Computed values

PBEsol gives Cu2HgSiSeTe3 (space group P1, triclinic) an E_rel (reference: Cm ordering, 67% unlike pairs) of 18.64 meV/atom. PBEsol predicts that Ta2Ir5Co (space group Amm2, orthorhombic) ((001) biaxial strain, ε∥ = +1%, ε⊥ = 0) has a calculated electronic band gap of 0.00 eV. TM predicts that Sn5S2SeTe2 (space group R-3m) has a mean atomic volume of 27.0 Å^3/atom. HSE06 gives RuInO4 (space group P2_1/c, monoclinic) a largest single-site spin moment (m_max) of 2.131 Bohr magnetons. PET-OMat-S (machine-learned potential) predicts that CsMg4SbAs2 (space group P4/mmm, tetragonal) (+2% (100) biaxial strain) has a mean atomic volume of 30.6 Å^3/atom. rVV10 predicts that krypton (space group Fm-3m, cubic) (P = 8 GPa) has a median optical excitation energy of 12.11 eV. PBEsol predicts that barium fluoride (space group P4/nmm, tetragonal) (-1% axial strain in the [110] direction) has a mean atomic volume of 17.6 Å^3/atom. In the lab, unstrained BaF2 (Fm-3m) shows a volume of 19.86 Å³/atom (diffraction). PBEsol gives Zr4Ru (space group R-3m, rhombohedral) (keeping the Ti4Ru lattice) an average DOS within approximately ±0.2 eV of the Fermi level of 0.713 states/eV per atom. PBEsol gives MgCdZnHgTe4 (space group Pmm2) (+2% uniaxial strain along [010], other dimensions held) a me* of 0.06 m₀. optB88-vdW predicts that K2VBr6 (space group Fm-3m) (spins ferromagnetic) has an average DOS within approximately ±0.4 eV of the Fermi level of 0.448 states/eV per atom, a spin polarization near EF of 95.23 % and a largest single-site spin moment (m_max) of 1.078 Bohr magnetons. PET-OMAD-S (machine-learned potential) gives CaAl2Sb2 (space group R-3m, rhombohedral) an E_form of -0.41 eV/atom. HSE06 predicts that Ca2Co3P (space group R-3m, rhombohedral) has an average DOS within approximately ±0.2 eV of the Fermi level of 0.265 states/eV per atom, a spin polarization near EF of -16.65 % and a largest single-site spin moment (m_max) of 1.267 Bohr magnetons. AM05 gives LaCu6As2 (space group P4/mmm) an average DOS within approximately ±0.2 eV of the Fermi level of 0.375 states/eV per atom. revTPSS gives selenium dioxide (space group C2/c, monoclinic) (remark: doubtful: it includes the strain energy of another functional's geometry) an E_form of -0.60 eV/atom. When SeO2 (P42/mbc) is measured, the formation enthalpy is -225.35 kJ/mol (298 K). r²SCAN predicts that Ba2ZrO2Se2 (space group I4/mmm, tetragonal) has a Debye temperature derived from elastic moduli of 315.4 K. PBEsol gives Ba2CaSeO6 (space group Fm-3m, cubic) a unit cell dimension a of 8.167 angstrom, a mass density of 5.971 g/cm3 and a ⟨dNN⟩ of 2.081 angstrom. WC gives Mo2RhPt (space group Cmmm, orthorhombic) (+6.75% shear deformation between [100] and [010]) an average DOS within approximately ±0.2 eV of the Fermi level of 0.761 states/eV per atom and an average electron speed at the Fermi level of 4.496 10⁵ m/s. PBEsol gives Ag2Cu2Al (space group Imm2, orthorhombic) (uniaxial [100] strain of -3%, laterally clamped) an average DOS within approximately ±0.2 eV of the Fermi level of 0.268 states/eV per atom and a σ_uniaxial (tensile > 0) of -6.014 GPa. PBEsol gives Mn2Pt3Au3 (space group Pmmm, orthorhombic) (remark: without LO-TO splitting) an ω_max(Γ) of 200 cm^-1. MACE-MPA-0 (machine-learned potential) predicts that SrZnSn (space group P-6m2, hexagonal) (remark: without LO-TO splitting) has an ω_max(Γ) of 178 cm^-1. LAK predicts that PbHgTe2 (space group P4/mmm) has an average DOS within approximately ±0.2 eV of the Fermi level of 0.507 states/eV per atom. r2SCAN+D3(BJ) gives FeV2S6 (space group C2/m) (+2% uniaxial strain along [010]) an average DOS within approximately ±0.2 eV of the Fermi level of 0.315 states/eV per atom, an energy relative to the unstrained structure of 1.694 meV/atom and a σ_uniaxial (tensile > 0) of 1.998 GPa. MS0 gives B2 indium monotelluride a mean atomic volume of 27.4 Å^3/atom. Measurements on InTe (Fm-3m) find a volume of 29.22 Å³/atom (diffraction). HSE06 gives molybdenum ditelluride (space group C2/m, monoclinic) an average DOS within approximately ±0.2 eV of the Fermi level of 0.136 states/eV per atom. r²SCAN predicts that FeNi2Au (space group R-3m, rhombohedral) (-1.5% (0001) biaxial strain) has a unit cell dimension a of 2.671 angstrom, a cell length c of 24.99 angstrom, a mass density of 11.95 g/cm3, a ⟨dNN⟩ of 2.496 angstrom, a shortest center-to-vertex distance in the Au coordination polyhedron of 2.671 angstrom and a longest Au–X distance (X = first-shell neighbor) of 2.749 angstrom. PBEsol predicts that AuPd3 (space group Cmmm, orthorhombic) has an average DOS within approximately ±0.2 eV of the Fermi level of 1.491 states/eV per atom and an average electron speed at the Fermi level of 2.757 10⁵ m/s. PBEsol+DMFT predicts that Co3Ni5 (space group I-4m2) (on the lattice of Rh3Ni5) has a maximum long-time d-shell magnetic moment in the paramagnetic phase of 1.523 Bohr magnetons, a max. instantaneous d moment of 1.848 Bohr magnetons and a QP mass enhancement of 3.913. r2SCAN+D3(BJ) gives Bi3InS6 (space group R3m, rhombohedral) (P = 1 GPa) a mean atomic volume of 24.4 Å^3/atom. GAM gives CsRbIrCl4Br2 (space group I-4m2) (+3.6% biaxial strain in the (001) plane) a spin polarization near EF of -90.67 %, a largest single-site spin moment (m_max) of 0.596 Bohr magnetons, an energy relative to the unstrained structure of 2.606 meV/atom and an average in-plane stress (σxx + σyy)/2 (tensile > 0) of 0.476 GPa. r²SCAN gives AuZn5 (space group Amm2) a mass density of 9.870 g/cm3, a ⟨dNN⟩ of 2.667 angstrom, a unit cell dimension a of 4.268 angstrom, a unit-cell edge length b of 2.867 angstrom, a cell length c of 14.40 angstrom and a minimum Au–neighbor distance d_min of 2.695 angstrom. HSE06 predicts that cesium bifluoride (space group P6_3/mmc, hexagonal) (remark: doubtful) has an orientationally averaged effective hole mass (harmonic average) of 4.388 m₀. GAM predicts that ZrV2WN2 (space group I-4m2, tetragonal) (remark: doubtful: it includes the strain energy of another functional's geometry) has an energy difference ΔE with respect to the P4mm ordered configuration of -85.42 meV/atom.